Calculated properties

Calculations on Ru4Ni2AlIn5 (I4/mmm) with MACE-MPA-0 (machine-learned potential) yield an elastic tensor component C44 of 74.68 GPa, a ν_VRH of 0.307, a polycrystalline longitudinal sound velocity of 4.834 km s⁻¹, a transverse acoustic velocity v_T in polycrystalline form of 2.549 km s⁻¹ and an elastic Debye temperature θ_D of 337.0 K.
With GGA-PBEsol, we obtain for In2Ba2O5 (Ima2) (+2.4% strain applied along the [100] axis) a mean atomic volume of 16.9 Å³ per atom. As measured, unstrained In2Ba2O5 (Ima2) has a volume of 16.97 Å³/atom (diffraction).
With SG4, we obtain for AgAlSSe (I212121) a mean atomic volume of 22.2 Å³ per atom.
Calculations on zinc-blende MgSe (ε_biax = +0.75% in the (111) plane) with GLLB-SC yield a calculated E_g (direct) of 4.892 eV. Experiment gives unstrained MgSe (zinc blende, F-43m) a band gap of 4.05 eV (300 K).
Calculations on Si3Ge2Sn (I-4m2) with PET-MAD-S 1.6 (machine-learned potential) yield a modulus of rigidity (Hill average) of 41.25 GPa, a Hill-averaged Young's modulus of 103.7 GPa, an elastic tensor component C11 of 131.0 GPa, an elastic tensor component C12 of 33.55 GPa, an elastic tensor component C13 of 49.58 GPa and an elastic tensor component C33 of 111.5 GPa.
With GGA-PBEsol, we obtain for ScGa2AlN4 (P-4m2) (-2% biaxial strain in the (110) plane) a mean atomic volume of 11.6 Å³ per atom.
With non-SCC DFTB (tight binding), we obtain for moganite (SiO2) (ε_biax = +1.5% in the (010) plane) a mean atomic volume of 13.0 Å³ per atom. Experiment gives unstrained SiO2 (C2/c) a volume of 12.67 Å³/atom (298 K, diffraction).
With GGA-PBEsol, we obtain for SnPd5 (C2/m) a mean atomic volume of 15.3 Å³ per atom.
With SCAN+rVV10, we obtain for In3Al2NSb4 (R3m) a N(E) within ~0.2 eV of E_F of 0.142 states/eV per atom.
Calculations on Sn3InRh2 (Fmm2) with BEEF-vdW yield an E_f of -0.36 eV per atom.
Calculations on InAlN2 (P-4m2) with PBEsol+D4 (remark: without LO-TO splitting) yield an ω_max(Γ) of 638 cm-1.
Calculations on Ga3B2As5 (Imm2) with r²SCAN yield a mean atomic volume of 18.8 Å³ per atom.
Calculations on B2PAs (P-4m2) with DSH yield a calculated bandgap of 1.85 eV.
With PBEsol on HSE06 bands with spin–orbit coupling, we obtain for half-Heusler MgNaP (F-43m) an electron mobility (directional average, 300 K) of 313.8 cm² V⁻¹ s⁻¹ and a p-type carrier mobility at 300 K (orientational average) of 14.15 cm² V⁻¹ s⁻¹.
Calculations on Sn4Si3C (P3m1) with PET-OMAD-S (machine-learned potential) yield a modulus of rigidity (Hill average) of 31.39 GPa, a Hill-averaged Young's modulus of 81.43 GPa, an elastic tensor component C11 of 108.7 GPa, an elastic tensor component C12 of 44.67 GPa, an elastic tensor component C13 of 38.87 GPa and an elastic tensor component C33 of 142.3 GPa.
With r²SCAN, we obtain for Y4MgSe7 (Cm) (+3% [010] uniaxial strain, lateral dimensions fixed) a n_avg (long-wavelength limit, mean over directions) of 2.661.
Calculations on SnInSb (P63mc) with HSE yield an elastic tensor component C44 of 30.73 GPa, a ν_VRH of 0.255, a polycrystalline longitudinal sound velocity of 3.166 km s⁻¹, a transverse acoustic velocity v_T in polycrystalline form of 1.815 km s⁻¹ and an elastic Debye temperature θ_D of 193.6 K.
With r²SCAN, we obtain for W3FeV4 (Im-3m) (remark: doubtful: the cells may be in different spin or electronic states, so their differences needn't come from the stated change) a mixing energy relative to VW and VFe in the Pm-3m structure of 55.67 meV atom⁻¹.
Calculations on K2TeBr4I2 (I4/m) (ε_biax = -1.5% in the (001) plane) with r²SCAN yield an ε(0) of 9.1.
With r²SCAN, we obtain for Ga2InAlS4Se2 (P1) (+0.8% strain applied along the [010] axis) a strain energy of 0.220 meV atom⁻¹ and a uniaxial stress σ (positive in tension) of 0.371 GPa.
Calculations on Sn2SrS3 (I4/mmm) with AM05 yield a mean atomic volume of 25.4 Å³ per atom.
Calculations on HfZnLaAs3 (P21/m) with HSE yield an E_f of -1.10 eV per atom.
Calculations on Ni2ZrMg (P4/mmm) with r²SCAN (remark: without LO-TO splitting) yield an ω_max(Γ) of 294 cm-1.
Calculations on Al5CoLa (P4/mmm) (external pressure of 4.5 GPa) with r²SCAN yield a N(E) within ~0.2 eV of E_F of 0.248 states/eV per atom.
Calculations on TaSnVS6 (P3m1) with r2SCAN+rVV10 yield a softest optical mode frequency at q = 0 (negative if unstable) of -118.7 cm-1.
Calculations on SnAl3Ru4 (Pmmm) with HSE yield a softest optical mode frequency at q = 0 (negative if unstable) of 106.0 cm-1.
With r2SCAN+rVV10, we obtain for GaAlN2 (Pmc21) a calculated bandgap of 3.54 eV.
With MACE-MPA-0 (machine-learned potential), we obtain for B19 PtV (+1.6% strain applied along the [010] axis) a softest optical mode frequency at q = 0 (negative if unstable) of 75.39 cm-1.
Calculations on BaNaBO3 (C2/m) with r²SCAN yield a softest optical mode frequency at q = 0 (negative if unstable) of 82.55 cm-1, a ⟨ε_∞⟩ of 2.960 and a n_avg (long-wavelength limit, mean over directions) of 1.720.
With r²SCAN, we obtain for V2ZnTe4 (C2/m) (remark: without LO-TO splitting) an ω_max(Γ) of 245 cm-1.
Calculations on CaPbO2S (P4mm) with LAK yield an E_f of -1.73 eV per atom.
Calculations on Zn5MgS2Se4 (Cm) (-0.5% strain applied along the [001] axis) with r²SCAN yield a softest optical mode frequency at q = 0 (negative if unstable) of 50.03 cm-1, a ⟨ε_∞⟩ of 5.652 and a n_avg (long-wavelength limit, mean over directions) of 2.377.